- Al3W2 (space group Fmmm): PET-OMAD-S (machine-learned potential) mean atomic volume 15.2 Å³/atom
- AsBInSb (space group Pm): DFT-r2SCAN mean atomic volume 23.1 Å³/atom
- Ge3O9TlV (space group P-6c2): PBE+U formation energy -2.02 eV/atom
- PtSe8SnV2 (space group P3m1): rev-vdW-DF2 unit-cell parameter a 3.647 angstrom, c-axis lattice parameter 23.00 angstrom, mass density 6.564 g cm⁻³, avg. NN distance r_NN 2.572 angstrom, minimum first-shell distance around Se 2.506 angstrom, longest Se bond length in the first coordination shell 2.693 angstrom
- K2NbO6Ta (space group P4/mmm), at a pressure of 2 GPa: rSCAN (remark: doubtful) hole effective mass (harmonic mean over directions) 1.463 m₀
- Ge5Si3Sn2 (space group R3m): DFT-PBE mean atomic volume 25.0 Å³/atom
- W2O3Se3 (space group Cmm2): PBE+D3(BJ) mean atomic volume 25.4 Å³/atom
- AlO7Si2Y (space group C2/m): DFT-PBE formation energy -3.05 eV/atom
- BiK2O6Ta (space group P4/mmm), lattice parameters set to K2TaNbO6 values: DFT-PBEsol electronic density of states near the Fermi level (within about 0.2 eV) 0.122 states/eV per atom
- CoGe2Ni3Si2 (space group Pm): PET-OMat-S (machine-learned potential) mean atomic volume 12.8 Å³/atom
- CuAu-ordered GaInSb2: PBE+D3(BJ) lowest Γ-point phonon frequency excluding acoustic modes (imaginary reported as negative) 39.31 cm-1
- TlPbBr3 (space group Pm-3m): GW (G0W0 from PBE) calculated bandgap 2.26 eV
- B20 NiSi, uniaxially strained by +1.5% along [110]: DFT-PBE mean atomic volume 11.6 Å³/atom; vs observed: unstrained NiSi (Pnma): volume = 12.09 Å³/atom (diffraction)
- GeO6Si2 (space group C2), +1.5% [010] uniaxial strain, lateral dimensions fixed: DFT-PBE calculated bandgap 4.54 eV
- CdMgS5Zn3 (space group R3m): DFT-PBEsol electron effective mass m* 0.16 m₀
- Mg2MnSe3 (space group C2/m), ε_biax = +2% in the (100) plane: DFT (LDA) largest local spin magnetic moment μ_spin 4.602 Bohr magnetons
- BaO6SrZr2 (space group P4/mmm), ε_biax = +3.6% in the (001) plane: DFT (LDA) calculated minimum vertical band gap 3.121 eV
- Fe2Mo (space group P63/mmc): PET-OMat-S (machine-learned potential) formation energy -0.01 eV/atom
- MnNiP (space group P-62m): DFT-PBEsol mean atomic volume 10.9 Å³/atom
- Hf2ZrTiO8 (space group P2), +1.6% uniaxial strain along [001]: DFT-PBEsol strain energy 0.898 meV per atom, tension-positive uniaxial stress 1.368 GPa
- Ga3InO6 (space group Cm): DFT-PBEsol electron effective mass m* 0.21 m₀
- LaYNb2O8 (space group C2), +1.12% shear strain between [001] and [010]: optB88-vdW (remark: doubtful) hole effective mass (harmonic mean over directions) 1.786 m₀
- CoMnTe (space group F-43m): revPBE electronic density of states near the Fermi level (within about 0.2 eV) 0.405 states/eV per atom, average Fermi velocity 4.765 10⁵ m/s, spin polarisation near the Fermi level 100 %, largest local spin magnetic moment μ_spin 3.343 Bohr magnetons
- BiSb5Te9, two-dimensional crystal, uniaxial strain of -1% in the sheet plane, transverse to the shortest primitive vector: revPBE ionization potential (IP) 4.96 eV